We ran DFT-PBEsol on Mn4CoNi3 [Fmm2, No. 42] and found that its mean atomic volume is 11 Å^3/atom.
When Ga2SiO5 [Cmcm] is calculated with SevenNet-l3i5 (machine-learned potential), the mean atomic volume is 10 Å^3/atom.
We ran DFT-HSE06 on 1:2 ordered perovskite Ba3MgTa2O9 (external pressure of 9 GPa) and found that its mean atomic volume is 13 Å^3/atom. As measured, Ba3MgTa2O9 (P-3m1) at ambient pressure has a volume of 13.65 Å³/atom (diffraction).
When Ag3SO4F [P-43m, No. 215] is calculated with DFT (LDA), the mean atomic volume is 13 Å^3/atom.
When In3Al2P4As [R3m, No. 160] is calculated with GFN1-xTB (tight binding), the mean atomic volume is 24 Å^3/atom.
We ran r²SCAN+D3(BJ) on C18H8N4S2 [C2/m, No. 12] (external pressure of 1 GPa) and found that its mean atomic volume is 10 Å^3/atom.
We ran GAM on Li3CrH6 [C2/m] and found that its mean atomic volume is 9 Å^3/atom.
When CoPtNi [P3m1, No. 156] is calculated with EAM (force field), the mean atomic volume is 12 Å^3/atom.
When PbGe13Si2 [P3m1, No. 156] is calculated with DFT-PBEsol, the mean atomic volume is 23 Å^3/atom.
When Nb4Mo3Ni2 [P-3m1, No. 164] is calculated with HISS, the mean atomic volume is 15 Å^3/atom.
We ran DFT-r2SCAN on orthorhombic RuB2 and found that its mean atomic volume is 9 Å^3/atom. When it is measured, the volume is 8.97 Å³/atom (diffraction).
We ran PET-OMAD-S (machine-learned potential) on CaInBr3 [R3m, No. 160] and found that its mean atomic volume is 36 Å^3/atom.
We ran DFT-PBEsol on Y3SbO6 [R-3] and found that its mean atomic volume is 15 Å^3/atom.
When Mn2RuAuSb2 [P-4m2, No. 115] (+3% uniaxial strain parallel to [110]) is calculated with DFT-r2SCAN, the mean atomic volume is 20 Å^3/atom.
We ran PET-OMat-S (machine-learned potential) on Cu3CoPt2Ni2 [Pmmm, No. 47] and found that its mean atomic volume is 13 Å^3/atom.
We ran DFT-PBEsol on Ru4PtNi [Pm, No. 6] (Amm2 ordered phase) and found that its mean atomic volume is 13 Å^3/atom.
We ran r²SCAN+rVV10 on C10H14O4Pt [P-1] and found that its mean atomic volume is 9 Å^3/atom. Experiment gives C10H14O4Pt (P-1) a volume of 9.54 Å³/atom (200 K, diffraction).
We ran DFT-r2SCAN on NbCoSi [F-43m] and found that its mean atomic volume is 15 Å^3/atom.
We ran r²SCAN+D3(BJ)-ATM on C10H5ClO3 [P-1, No. 2] and found that its mean atomic volume is 11 Å^3/atom. Experiment gives C10H5ClO3 (P-1) a volume of 10.95 Å³/atom (100 K, diffraction).
When SiCl4 [I-43m, No. 217] (external pressure of 1 GPa) is calculated with MACE-MPA-0+D3(BJ) (machine-learned potential), the mean atomic volume is 31 Å^3/atom.
When IrPt [Pm-3m, No. 221] is calculated with vdW-DF2, the mean atomic volume is 17 Å^3/atom.
When SnCd4S3Se2 [R3m, No. 160] is calculated with PET-OMAD-S (machine-learned potential), the mean atomic volume is 27 Å^3/atom.
We ran rVV10 on CO2-III (remark: doubtful: two programs disagree under rVV10) and found that its mean atomic volume is 14 Å^3/atom. Experimentally, CO2 (Pa-3) has a volume of 14.82 Å³/atom (150 K, diffraction).
When Na3PTe4 [Pmn21] is calculated with PET-OMat-S (machine-learned potential), the mean atomic volume is 34 Å^3/atom.